LiC [Immm], phosphorus substitutional on carbon, on 1 of 16 sublattice sites / DFT (PBE) (remark: doubtful: it includes the strain energy of another functional's geometry) / substitution energy: 1.56 eV
MnS₂ [P-1], 2D sheet, 2L / LDA+U / calculated Eg: 0.48 eV [experimental value: bulk MnS2 (Pa-3): band gap = 2.0 eV (approximate value quoted from Zhou et al.)]
CsO₃Cl [Pmn2₁], (100) surface plane, 9.8 Å thick / PW91 / CBM depth below vacuum: 0.76 eV
SnHfS₃Se [P3m1], arsenic substitutional on sulfur (site 2 of 3), on 1 of 12 sublattice sites / PBE+D3(BJ) (remark: doubtful) / net spin magnetization integrated over the cell: 0.218 μ_B / maximum spin magnetic moment on a single atom: 0.030 μ_B
RuIr [P4/mmm] / DFT (PBE) / formation enthalpy: -0.03 eV atom⁻¹
TlGeI3 [Cmcm], neutral I vacancy (site 2 of 2), 30-atom cell, from the pure elements / DFT (PBEsol) (remark: doubtful: it includes the strain energy of another functional's geometry) / energy of formation: 2.58 eV
GaBSb₂ [R3m], (11-20) surface plane, 4.1 Å thick / DFT (PBE) / average nearest-neighbor distance: 2.320 Å / slab thickness d between the centres of the outermost atoms: 2.978 Å / minimum nearest-neighbour distance: 2.197 Å
Sn₂Zr [Fddd], (010) surface plane, 4.8 Å thick / r2SCAN meta-GGA (remark: doubtful: it includes the strain energy of another functional's geometry) / surface energy γ: 1.17 J m-2
BiIn [P6₃/mmc] / DFT (PBE) / density of states N(E) averaged over approximately EF ± 0.2 eV: 0.593 states/eV per atom
FeNiCo₂ [P4/mmm] / DFT-LDA (remark: doubtful: it includes the strain energy of another functional's geometry) / formation enthalpy: 0.04 eV atom⁻¹
A-Ce₂O₃ / HSE06 hybrid DFT / net magnetization: 0.40 μ_B/atom
Mg₂GeSiN₄ [P2₁], bismuth substitutional on magnesium (site 1 of 2), on 1 of 8 sublattice sites / r2SCAN meta-GGA / net spin magnetization integrated over the cell: 1 μ_B
AlAgTe₂ [I-42d], (110) surface plane, 13.2 Å thick / PBEsol+D3(BJ) (remark: doubtful: it includes the strain energy of another functional's geometry) / surface energy γ: 0.60 J m-2
WMo3Se4Te4 [Imm2], neutral Te interstitial, 24-atom cell / PBE0@PBE / calculated maximum gap around the Fermi energy: 1.373 eV / calculated gap between the highest occupied and lowest unoccupied levels: 1.373 eV
WTiO4 [I-4m2], (100) surface, 3.9 Å film / DFT (PBE) / work function Φ: 4.05 eV
GaInAlTe₂S₂ [Pm] / DFT (PBE) / average In nearest-neighbor distance: 2.654 Å / average Al nearest-neighbor distance: 2.580 Å